AlB2-type TaB2 by PBEsol (remark: doubtful) → basal-plane ρ_e-ph at 300 K 9.599 μΩ·cm, c-axis ρ_e-ph at 300 K 9.451 μΩ·cm, electron-phonon interaction constant lambda 0.864 [experiment: resistivity = 14 μΩ cm (295 K, handbook value), resistivity = 32.5 μΩ cm (298 K, probably sintered sample)]